Computed values

At the HSE06 level, BaCN₂ (barium cyanamide) (No. 166) (biaxially strained by +1% in the (0001) plane, cell otherwise fixed) shows a calculated band gap of 3.97 eV.
According to PBEsol, Sn₄CGe₃ (No. 115) has a volume of 25.0 Å³/atom.
At the PBEsol level, Ca2Co3Pt (R-3m) shows an energy of formation of -0.18 eV/atom.
According to PBEsol, YAgSeS (No. 156) (superlattice period 1 + 1) has an elastic constant C33 of 104.9 GPa, an elastic constant C44 of 8.34 GPa, a highest zone-centre vibration of the computed cell of 232.5 cm⁻¹, a Poisson's ratio (Hill average) of 0.377, a longitudinal speed of sound in a polycrystal of 4.098 km/s and a transverse speed of sound in a polycrystal of 1.823 km/s.
According to r2SCAN, Ga₅AsSb₄ (No. 119) has a volume of 27.6 Å³/atom.
At the PBEsol level, BeCdGe₂As₄ (No. 82) (-1% [001] uniaxial strain) (remark: without LO-TO splitting) shows a top optical phonon of 481 cm-1.
According to r2SCAN, Zn₃GaAl (No. 186) has a volume of 15.3 Å³/atom.
According to r2SCAN, Sr₄InGa₅Si₂ (No. 44) (using the Ba₄InGa₅Si₂ cell parameters) has a density of states within about 0.4 eV of the Fermi level of 0.347 states/eV per atom.
At the GW (G0W0@r2SCAN) level, NiCN₂ (nickel carbodiimide) (No. 166) ((0001) in-plane biaxial strain of -1.5%) shows a calculated band gap of 2.76 eV.
At the Stillinger-Weber (force field) level, Zn₅Se₄Te (No. 119) ((100) in-plane biaxial strain of -1%) shows a lowest optical phonon at the zone centre (negative if imaginary) of 52.19 cm⁻¹.
According to r2SCAN, Cs₂MoO₂S₂ (No. 15) has a volume of 29.1 Å³/atom.
At the PET-MAD-S 1.6 (machine-learned potential) level, Hf₂Ta₂CN₃ (No. 47) shows an energy of formation of -1.39 eV/atom.
According to PBEsol, TiRuFeGe (No. 216) ([001] axis strained by +3%, remaining dimensions unchanged) has a calculated band gap of 0.00 eV.
According to r2SCAN, Cu₂ZnSnS₄ (CZTS) (No. 82) ((001) in-plane biaxial strain of +3.6%) (remark: without LO-TO splitting) has a top optical phonon of 328 cm-1. As measured, unstrained Cu2ZnSnS4 (I-4) has a highest zone-centre phonon of 352 cm⁻¹ (single crystal, polarised Raman scattering).
At the r2SCAN level, BaSi₂ (barium disilicide) (No. 212) ((001) in-plane biaxial strain of +2.4%) shows an energy relative to the unstrained cell of 8.970 meV/atom and a mean in-plane stress, positive in tension of 2.276 GPa.
At the LDA level, CoRh₂Pd (No. 119) shows a net moment of 0.62 μB/atom.
According to r2SCAN+SOC, TiSi₄TaC₆ (No. 156) ((101̄0) in-plane biaxial strain of +2.4%) has a volume of 11.9 Å³/atom.
According to rev-vdW-DF2, RbTlAu2I4 (I222) has an elastic Debye temperature of 71.04 K.
At the r2SCAN level, MgO (Fm-3m) (+1% uniaxial strain along [001]) shows a density of 3.607 g/cm³, a mean distance to the nearest neighbour of 2.093 Å, a shortest distance from O to its first shell of neighbours of 2.093 Å, a longest distance from O to its first shell of neighbours of 2.118 Å and a mean transverse strain of -0.226 %. As measured, unstrained MgO (periclase, cubic, Fm-3m) has a density of 3.6 g/cm³.
At the PBEsol level, K₂HfF₄BrCl (No. 8) shows a lowest optical phonon at the zone centre (negative if imaginary) of 35.45 cm⁻¹, a mean electronic relative permittivity of 2.482 and a long-wavelength refractive index (mean over directions) of 1.575.
At the HSE06 level, SrBi2HfO6 (R3) (at 9 GPa) shows a lattice constant a of 5.917 Å, a lattice constant c of 14.17 Å, a density of 9.043 g/cm³, a mean distance to the nearest neighbour of 2.145 Å, a shortest distance from O to its first shell of neighbours of 2.030 Å and a longest distance from O to its first shell of neighbours of 2.351 Å.
According to r2SCAN+rVV10+SOC, K₄SnPbSe₂Te₂ (No. 6) has an energy of formation of -0.96 eV/atom.
According to PBEsol, Sr₂Au₃Ga (No. 25) has a lowest optical phonon at the zone centre (negative if imaginary) of 49.23 cm⁻¹.
At the r2SCAN level, RbKCl₂ (No. 166) shows a calculated smallest direct gap of 5.664 eV.
According to TASK, HgZn₂CdSSe₃ (No. 8) has a mean electron mass of 0.15 m_e.
At the HSE06 level, TiBiSe₂ (No. 187) shows a bulk modulus of 60 GPa.
At the revTPSS level, Ag₂ZnSn (No. 65) (remark: doubtful: it includes the strain energy of another functional's geometry) shows an energy of formation of 0.05 eV/atom.
At the SCAN+rVV10 level, In2SnCl2Br2 (C2/m) shows a volume of 31.8 Å³/atom.
At the PET-OMat-S (machine-learned potential) level, Na₂Li₂SSe (No. 99) shows a volume of 19.0 Å³/atom.
At the MACE-MPA-0 (machine-learned potential) level, Cu₂AgZn (No. 123) shows a bulk modulus of 104 GPa.
According to LDA, BeZnSe₂ (No. 122) has an energy of formation of -0.74 eV/atom.
According to PBEsol, V₄AlC₂P (No. 187) has a lowest optical phonon at the zone centre (negative if imaginary) of 140.1 cm⁻¹, a resistivity from phonons at 300 K (in the basal plane) of 11.73 μΩ cm, a resistivity from phonons at 300 K (along c) of 48.44 μΩ cm, an electron-phonon coupling constant λ of 0.151 and an electrons' mean free path at 300 K of 12.60 nm.